Calculated properties

cotunnite (PbCl2) (space group Pnma), on the r2SCAN+rVV10 structure by G₀W₀@r2SCAN, plus r2SCAN's shift by spin-orbit coupling -> theoretical Eg (direct) 5.16 eV; vs experimental value: band gap 4.86 eV (probably a direct gap, at an unstated temperature, from optical spectra, on microcrystals embedded in NaCl)